TaWCr2 [Fm-3m], (110) surface, 8.6 Å film; HSE06; E_vac − E_F: 4.88 eV
W2SSe3 [#25], neutral W vacancy (site 3 of 4), calculated in a cell of 24 atoms; r2SCAN+rVV10 (remark: doubtful: the moment doesn't fit the electron count, so bands are partly filled on this k-mesh); total magnetic moment per cell: 1.75 μB; maximum atom-resolved spin moment: 0.232 μB
LiScTl2F6 [Fm-3m], neutral Sc vacancy, 40-atom cell, from the pure elements; PBEsol; energy of formation: 12.41 eV
La4Ni3O8 [#139], W atom occupying a Ni lattice site (site 1 of 2), 1 in every 6 substituted; r2SCAN; a-axis length: 4.000 Å; unit cell dimension c: 26.30 Å; average nearest-neighbor distance at the 4-coordinate dopant site: 1.989 Å; relative change in mean atomic volume: 3.512 %
SmOF [#166], (0001) surface, 6.4-Å-thick slab; r2SCAN+SOC; magnetization M: 1.66 μ_B/atom
MgLa2Si2 [#127], Ca atom occupying a La lattice site, 1 in every 12 substituted; PBEsol; substitutional energy: 0.64 eV
Ni2AlP [P21/c], (010) surface, 13.6 Å film; HISS; E_vac − E_F: 4.84 eV
Ga2Al2S2Te3Se [#1]; MS1; directionally averaged hole effective mass (harmonic mean): 0.550 m₀
SiGe3N4O2 [P1]; PBEsol; calculated largest E_g near the Fermi energy: 3.130 eV; calculated energy of the lowest unoccupied state relative to the highest occupied state: 3.130 eV
Na2ScCrO4 [#10], neutral O vacancy (3-fold site), calculated in a cell of 32 atoms; HSE06; average displacement of first-nearest-neighbor atoms away from the defect site: 0.024 Å; largest atomic shift in the host crystal: 0.065 Å
Mg4Pt3 [R-3m], (0001) surface, 7.1 Å film; PBEsol; E_surf: 0.97 J/m^2
ZrNiGe [#62], (010) surface, 3.9-Å-thick slab; PBEsol; E_surf: 2.12 J/m^2
CdHg2STe2 [#5], neutral Te vacancy, calculated in a cell of 24 atoms; DSH; calculated largest E_g near the Fermi energy: 2.204 eV; calculated energy of the lowest unoccupied state relative to the highest occupied state: 2.204 eV
La2Pd3ZnSn4 [#21], Al atom occupying a Sn lattice site (site 1 of 3), 1 in every 12 substituted; rev-vdW-DF2; near-Fermi-level density of states (DOS, window half-width ≈ 0.4 eV): 0.421 states/eV per atom
MgBiO3 [#146], Na atom occupying a Mg lattice site (site 2 of 2), 1 in every 8 substituted; LDA (remark: doubtful: it includes the strain energy of another functional's geometry); substitutional energy: 3.52 eV
CuHgF5 [#2], neutral Hg vacancy, calculated in a cell of 28 atoms; PBEsol; average displacement of first-nearest-neighbor atoms away from the defect site: 0.157 Å; largest atomic shift in the host crystal: 0.421 Å
Ga2Al3N5 [#12], (010) surface, 8.2-Å-thick slab; r2SCAN; calculated smallest direct gap: 2.693 eV; vs experimental value: Al0.6Ga0.4N (alloy, wurtzite, P63mc): band gap 4.72 eV (film, 295 K, optical transmission)
Co2Pt2Rh3 [#8]; PBEsol; near-Fermi-level density of states (DOS, window half-width ≈ 0.4 eV): 1.423 states/eV per atom; spin polarization near the Fermi level: -11.80 %; maximum atom-resolved spin moment: 1.818 μB
Ba2Ag6In [#164]; BLYP (remark: doubtful: it includes the strain energy of another functional's geometry); E_form: -0.29 eV per atom
Rh2InP [#59]; r2SCAN; calculated VBM–CBM gap: 0.00 eV
B5P2AsSb2 [#160], Sn atom occupying a Sb lattice site (site 2 of 2), 1 in every 6 substituted; PET-OMat-S (machine-learned potential); substitutional energy: 0.54 eV
Sc3NiAu2 [#123], Cu atom occupying a Ni lattice site, 1 in every 4 substituted; r2SCAN+rVV10; substitutional energy: 0.37 eV
InGaSb2 [I-42d], Si substituting for In, 1 in 8; HSE06 (remark: doubtful: it includes the strain energy of another functional's geometry); substitutional energy: 1.66 eV
Ba4Cu3 [#12]; PBEsol; E_form: 0.08 eV per atom
Y6SbP2S3 [P-1], Cl substituting for S (site 2 of 2), 1 in 9; r2SCAN; substitutional energy: 1.26 eV
Hf4MnFe3 [#123], (110) surface, 6.6-Å-thick slab; PBEsol+DMFT; long-time d-shell moment in the paramagnet (maximum over sites): 2.620 μB; maximum short-time (τ = 0) d-shell moment: 3.002 μB
CdHgZn2Te4 [#38], neutral Te vacancy (next to 1 Cd, 1 Hg and 2 Zn), calculated in a cell of 32 atoms; MS1; calculated largest E_g near the Fermi energy: 1.038 eV; calculated energy of the lowest unoccupied state relative to the highest occupied state: 1.038 eV
MgAu5Cu4 [#123], neutral antisite Cu on the Mg sublattice, 40-atom cell, μ_i = μ_i(pure element); PBEsol; energy of formation: 1.13 eV
BiGaO3 [R-3]; HSE06 (remark: doubtful: it relaxed to a cell whose proportions differ from the given one's by over 8%); E_form: -1.49 eV per atom
TaW4Ir5 [#123]; v2-sregTM; calculated VBM–CBM gap: 0.00 eV
MgTi3O6, film, in (11-20) orientation,, thickness ≈ 8 Å, indices referred to the ordered cell, C substituted for the outermost O; HSE06; conduction band minimum below the vacuum level: 4.27 eV
Ti3GaC [P4/mbm]; PET-OMAD-S (machine-learned potential) (remark: doubtful); lowest optical phonon frequency at Γ (imaginary shown as negative): 49.38 cm^-1